WC run on WNiSi4 (R-3m), at 2.5 GPa finished: calculated band-gap energy = 0.00 eV
r²SCAN+D4 run on purple gold (AuAl2), on the lattice of AuGa2 finished: calculated band-gap energy = 0.00 eV [measured: unstrained AuAl2 (Fm-3m): band gap 0 eV (a metal, no gap)]
MS2 run on Ag3Ga4 (Amm2, orthorhombic) finished: calculated band-gap energy = 0.00 eV
PW91 run on PbBPF10 (P-62m) finished: calculated band-gap energy = 5.93 eV
GW (G₀W₀@PBE) run on SiO2 (Fd-3m, cubic) finished: calculated band-gap energy = 8.39 eV [measured: SiO2 (quartz, P3121): band gap 9.0 eV (approximate)]
revPBE run on Ti2VMn2Zn3 (Amm2), +3% biaxial strain in the (001) plane (remark: doubtful) finished: calculated band-gap energy = 0.00 eV
PBE run on TiCoSi (Pnma, orthorhombic), on the lattice of ScCoSi finished: calculated band-gap energy = 0.00 eV
PBE0@PBE run on Zr2GeSiO8 (I-4, tetragonal) finished: calculated band-gap energy = 6.96 eV
r²SCAN+D3(BJ) run on InBPAs (Pmm2, orthorhombic) finished: calculated band-gap energy = 0.00 eV
SCAN run on Al2BP3 (P3m1, trigonal), on the lattice of Ga2BP3 finished: calculated band-gap energy = 1.35 eV
PBE run on Ta2Mo2SSe7 (P3m1, trigonal) finished: calculated band-gap energy = 0.00 eV
PBE0@PBE run on Cs2HgO2 (I4/mmm), +1% biaxial strain in the (001) plane finished: calculated band-gap energy = 4.30 eV
B3PW91 run on Li3As (P6_3/mmc, hexagonal), on the lattice of Li3P finished: calculated band-gap energy = 1.68 eV
HSE06@PBE run on beta-BiI (C2/m), +0.5% biaxial strain in the (100) plane finished: calculated band-gap energy = 1.06 eV [measured: BiI (C2/m): band gap 0.12 eV (at 316 K, by angle-resolved photoemission, on a single crystal)]
r2SCAN run on MnFe3 (Pmm2), +0.8% biaxial strain in the (010) plane finished: calculated band-gap energy = 0.00 eV
PBEsol0 run on LiNa2CuSe2 (P-6m2, hexagonal), -1% biaxial strain in the (0001) plane finished: calculated band-gap energy = 2.16 eV